- O8Ti3V (C2/m): DFT (PBE) theoretical electronic band gap 0.0 eV
- BiCuOSe (P4/nmm), uniaxial strain ε = +1.6% along [100]: TPSS theoretical electronic band gap 0.2 eV [experiment: unstrained BiCuOSe (ZrCuSiAs type, P4/nmm): band gap 0.8 eV]
- GeMgO2 (C2/m): HSE06@PBE theoretical electronic band gap 3.5 eV
- ordered W0.5Mo0.5O3 (I4/mmm), (100) in-plane biaxial strain of +1.5%: HSE06@PBE theoretical electronic band gap 1.9 eV
- CoPtAl2 (Fm-3m): r2SCAN meta-GGA theoretical electronic band gap 0.0 eV
- Bi2S3 (bismuth sulfide) (R-3m), (0001) in-plane biaxial strain of -0.75%: GW (G₀W₀@PBE) theoretical electronic band gap 1.1 eV [experiment: unstrained Bi2S3 (orthorhombic, Pnma): band gap 1.3 eV]
- Cs2ZrI6 (Fm-3m), -0.8% biaxial strain in the (001) plane: PBE0@PBE theoretical electronic band gap 3.6 eV
- ordered CaSe0.5Te0.5 (R-3m): DFT (PBEsol) theoretical electronic band gap 1.5 eV
- ordered Sn0.25Ge0.75Br2 (P-6m2): DFT-LDA theoretical electronic band gap 1.3 eV
- GdN (gadolinium nitride) (Fm-3m): LDA (VWN) theoretical electronic band gap 0.0 eV [experiment: GdN (Fm-3m): band gap 0.95 eV (film, 95 nm, optical absorption)]
- Al4CoPt (I422): RPBE theoretical electronic band gap 0.0 eV
- BaBr3Cs (Pnma), same cell size and shape as CsPbBr3: HSE06@PBE theoretical electronic band gap 5.5 eV
- ordered MgS0.5Se0.5 (P3m1): TPSS theoretical electronic band gap 3.0 eV
- MgSc7 (P-6m2), +2.4% biaxial strain in the (0001) plane, other dimensions held: LAK theoretical electronic band gap 0.0 eV
- Cl5Li2Lu (I4/m): DFT (PBE) theoretical electronic band gap 4.9 eV
- ordered AlP0.5As0.5 (Cm), uniaxial strain ε = +1% along [100]: PBE0 theoretical electronic band gap 2.8 eV
- cubic indium phosphide (F-43m), (110) in-plane biaxial strain of +2.4%, no out-of-plane cell relaxation: HSE06 hybrid DFT theoretical electronic band gap 0.7 eV [experiment: InP (F-43m): band gap 1.3 eV (p-type)]
- ordered Hf0.5Zr0.5N (P4/mmm), (001) in-plane biaxial strain of +2.4%, no out-of-plane cell relaxation: DFT-LDA theoretical electronic band gap 0.0 eV
- CsCl-type rubidium bromide (Pm-3m): GW (G₀W₀@PBE) theoretical electronic band gap 6.5 eV [experiment: RbBr (rocksalt, Fm-3m): band gap 7.4 eV]
- WSSe (P-3m1): rVV10 theoretical electronic band gap 0.8 eV [experiment: WSSe (P3m1): optical gap 1.89 eV (film, 1 layer, 4 K, reflectance contrast and photoluminescence)]
- Cr2HfN4Ti (P2/m), [100]–[010] shear strain: +2.4%: TPSS (remark: doubtful) theoretical electronic band gap 0.0 eV
- Cl6LiRbSr2 (P4/mmm), at 3 gigapascals: HSE06@PBE theoretical electronic band gap 5.3 eV
- AuCl6K2Sc (Fm-3m): DFT (PBE) theoretical electronic band gap 2.1 eV
- HfKLaO6Ti (F-43m), at 2 gigapascals: revPBE theoretical electronic band gap 2.5 eV
- CsCl-type MnRh, (001) in-plane biaxial strain of +2%, no out-of-plane cell relaxation: DFT (PBE) theoretical electronic band gap 0.0 eV
- AgLa4LiO8 (Cmmm): r2SCAN0 theoretical electronic band gap 3.6 eV
- Ga2TeSe (P-6m2): HSE06 hybrid DFT theoretical electronic band gap 0.8 eV [experiment: GaTe0.5Se0.5 (alloy, monoclinic, C2/m): band gap 1.8 eV (nanostructure, photoluminescence)]
- ordered AlSb0.25As0.75 (P-43m): GW (G₀W₀@PBEsol) theoretical electronic band gap 1.2 eV
- AlGaO3 (Pm-3m), same cell size and shape as InAlO3: DFT (PBEsol) theoretical electronic band gap 0.0 eV [experiment: AlGaO3 (alloy, R-3c): band gap 6.45 eV (film, XPS energy-loss onset)]
- Li5OSb (F-43m): PBE0 theoretical electronic band gap 2.0 eV
- Ba2YNbO6 (BYNO) (P4/mmm): HSEsol theoretical electronic band gap 3.5 eV [experiment: Ba2YNbO6 (Fm-3m): band gap 3.8 eV (powder, diffuse reflectance)]
- Ga2InN3 (P3m1): HSE06@PBE theoretical electronic band gap 1.7 eV